First-principles data

HfZn3AlGa2 in C2/c was studied in HSE06 (remark: doubtful: it includes the strain energy of another functional's geometry), where its heat of formation equals -0.20 eV/atom. tetragonal ordered Mg0.4Hg0.6S in #119 was studied in rSCAN, where its heat of formation equals -0.78 eV/atom. Within MACE-MPA-0 (machine-learned potential), orthorhombic MnV2B4 in #71 is found to have a lowest ω_opt(Γ) (< 0 if imaginary) of 172.9 cm⁻¹. W2Fe6SiGe3 in I4mm (+2.4% biaxial strain in the (001) plane, other dimensions held) was studied in r²SCAN, where its DOS within ~0.4 eV of EF equals 0.572 states/eV per atom, its E_strain equals 23.13 meV atom⁻¹ and its half-trace of the in-plane stress tensor (compression negative) equals 12.54 GPa. Within HSE12s, orthorhombic Ca2BiI in #74 (remark: doubtful: it includes the strain energy of another functional's geometry) is found to have an energy per atom referenced to the R-3m atomic arrangement of 38.11 meV atom⁻¹. Within optB88-vdW, tetragonal MnRh2Cd4 in #123 is found to have a DOS within ~0.4 eV of EF of 0.562 states/eV per atom and a largest local magnetic moment (spin contribution) of 3.775 μ_B. tetragonal Sn2SO5 in #114 was studied in PBEsol (remark: without LO-TO splitting), where its highest-frequency Γ mode without LO–TO splitting equals 1128 cm⁻¹. Within rVV10, triclinic C26H12Se8 in #2 is found to have a mass density of 2.534 g/cm^3, an average nearest-neighbor distance of 1.320 Å, a unit-cell parameter a of 6.394 Å, a length of lattice vector b of 13.52 Å, a cell length c of 15.28 Å and an average of the 2 shortest interatomic distances from the Se site of 1.904 Å. Within SevenNet-0+D3(BJ) (machine-learned potential), triclinic C26H10N4S4 in #2 is found to have a mean atomic volume of 11.9 Å3/atom. As measured, it has a volume of 12.22 Å³/atom (298 K, diffraction). Within MACE-MPA-0 (machine-learned potential), Ni3Sn in P63/mmc (-1% uniaxial strain along [0001]) is found to have an E_strain of 0.865 meV atom⁻¹ and a σ (uniaxial, tension positive) of -2.149 GPa. K2LiAg3V2O8 in P-4 (-1% biaxial strain in the (001) plane) was studied in PET-OMat-S+D3(BJ) (machine-learned potential), where its mean atomic volume equals 14.8 Å3/atom. Within r2SCAN+D3(BJ), hexagonal Sc3SnO2 in #194 (on the lattice of Sc3SnN2) is found to have a calculated VBM–CBM gap of 0.00 eV. tetragonal Ru2ZnGa in #139 was studied in r²SCAN (remark: doubtful: it includes the strain energy of another functional's geometry), where its heat of formation equals 0.01 eV/atom. Within r2SCAN+D3(BJ)-ATM, monoclinic C4H2N2O4 in #14 (at 3 GPa) is found to have a calculated VBM–CBM gap of 2.40 eV. Within PBEsol, orthorhombic Mg3P2O8 in #64 is found to have a heat of formation of -2.68 eV/atom. Measurements on Mg3P2O8 (P21/c) find a formation enthalpy of -3780 kJ/mol (powder, 298 K, tabulated thermochemical value). Within vdW-DF-cx, hexagonal Sc3As2Se in #194 (+3% uniaxial strain along [0001]) is found to have a DOS within ~0.4 eV of EF of 0.347 states/eV per atom. Within AM05, trigonal Sn2BO3Br in #150 is found to have a C13 of 14.39 GPa, a C33 of 34.16 GPa, a C44 of 13.36 GPa, a Voigt-Reuss-Hill Poisson ratio ν_VRH of 0.300, an aggregate compressional wave velocity VP of 3.404 km s⁻¹ and an aggregate shear-wave velocity VS of 1.818 km s⁻¹. Within r²SCAN, hexagonal YNaO2 in #194 is found to have a calculated direct gap Eg,dir of 2.382 eV. tetragonal MnCo2Al3 in #139 was studied in PET-OMat-S (machine-learned potential), where its C44 equals 128.3 GPa, its Voigt-Reuss-Hill Poisson ratio ν_VRH equals 0.261, its aggregate compressional wave velocity VP equals 6.949 km s⁻¹, its aggregate shear-wave velocity VS equals 3.954 km s⁻¹ and its ΘD (elastic) equals 572.1 K. orthorhombic PtGe2 (platinum digermanide) in #58 was studied in CHGNet 0.3.0 (machine-learned potential), where its mean atomic volume equals 18.4 Å3/atom. Experiment gives it a volume of 17.39 Å³/atom (diffraction). Within HSE06+D3, SnTiBr6 in C2/m is found to have a calculated VBM–CBM gap of 1.41 eV. rhombohedral Ba2BiTaO6 (-2.4% uniaxial strain along [11-20], other dimensions held) was studied in PBEsol (remark: doubtful: the cells may differ in a second way, such as a distortion that only some of them made, so their differences needn't come from the stated change), where its average nearest-neighbor distance equals 2.147 Å, its shortest Ta–neighbor distance in the first coordination shell equals 1.984 Å and its maximum distance from Ta to its first-shell neighbors equals 1.989 Å. trigonal Zn8S5Se2Te in #156 (+1.5% biaxial strain in the (0001) plane) was studied in AM05, where its calculated VBM–CBM gap equals 0.28 eV. triclinic InSeCl7 in #1 (at 2 GPa) was studied in r2SCAN0, where its calculated direct gap Eg,dir equals 5.119 eV.